{"formula": "monoclinic ZnHgSSe", "sg": "Cc", "xc": "r²SCAN+D3(BJ)", "electron effective mass [electron masses]": 0.08}
{"formula": "hexagonal BaNi3Li2", "sg": "P6/mmm", "xc": "LAK", "formation energy [eV per atom]": 0.18}
{"formula": "hexagonal CsY2TlTe4", "sg": "P-6m2", "xc": "SCAN", "formation energy [eV per atom]": -1.39}
{"formula": "trigonal RbKCsRhH6", "sg": "P3m1", "xc": "DFT (r2SCAN)", "lowest optical phonon at the zone centre (negative if imaginary) [cm⁻¹]": 32.22, "mean electronic relative permittivity": 2.546, "long-wavelength refractive index (mean over directions)": 1.596, "birefringence (extraordinary less ordinary index)": 0.020}
{"formula": "orthorhombic Zr3PdPt2Zn3In3", "sg": "Imm2", "xc": "WC", "density of states within about 0.4 eV of the Fermi level [states/eV per atom]": 0.376}
{"formula": "orthorhombic FrK3I4", "sg": "Cmmm", "xc": "DFT (r2SCAN)", "remark": "without LO-TO splitting", "highest zone-center phonon [cm⁻¹]": 118}
{"formula": "HfPtAg2", "sg": "I4/mmm", "xc": "hybrid DFT (HSE06)", "lowest optical phonon at the zone centre (negative if imaginary) [cm⁻¹]": 90.31}
{"formula": "trigonal MgCd3S3Se", "sg": "P3m1", "xc": "hybrid DFT (HSE06)", "calculated smallest direct gap [eV]": 2.042}
{"formula": "TaNbCTe2", "sg": "C2/m", "xc": "rVV10", "bulk modulus [GPa]": 59}
{"formula": "monoclinic NbAs2 (niobium diarsenide)", "sg": "C2/m", "case": "-3% biaxial strain in the (100) plane", "measured": "unstrained NbAs2 (monoclinic, C2/m): highest zone-centre phonon 300 cm⁻¹ (single crystal, 10 K, polarized Raman scattering)", "xc": "DFT-PBEsol", "remark": "without LO-TO splitting", "highest zone-center phonon [cm⁻¹]": 308}
{"formula": "Al4P2AsSb", "sg": "Pmm2", "xc": "DFT (r2SCAN)", "formation energy [eV per atom]": -0.55}
{"formula": "3R-WS2", "sg": "R3m", "case": "+1.2% shear strain between [11-20] and [1-100]", "measured": "WS2 (P63/mmc): highest zone-centre phonon 438 cm⁻¹ (at 300 K, by infrared reflectance, on a pressed pellet)", "xc": "rVV10", "remark": "without LO-TO splitting", "highest zone-center phonon [cm⁻¹]": 412}
{"formula": "orthorhombic Mg3V2O8 (magnesium orthovanadate)", "sg": "Cmce", "case": "-0.5% biaxial strain in the (001) plane", "xc": "PET-MAD-S 1.6+D3(BJ) (machine-learned potential)", "volume [Å³ per atom]": 10.8}
{"formula": "rhombohedral AgTlSe2", "sg": "R-3m", "case": "+2.4% biaxial strain in the (11-20) plane, other dimensions held", "xc": "DFT-PBEsol", "density of states within about 0.2 eV of the Fermi level [states/eV per atom]": 0.688, "mean Fermi velocity [10⁵ m/s]": 5.199, "energy relative to the unstrained cell [meV/atom]": 11.02, "mean in-plane stress, positive in tension [GPa]": 2.913}
{"formula": "orthorhombic SrCaIr4Ge4", "sg": "Cmmm", "case": "+1.5% biaxial strain in the (001) plane", "xc": "DFT-PBEsol", "lowest optical phonon at the zone centre (negative if imaginary) [cm⁻¹]": 73.92}
{"formula": "tetragonal RbNa2TaSe4", "sg": "I-42m", "case": "at 4 GPa", "xc": "hybrid DFT (HSE06)", "calculated band gap [eV]": 2.84}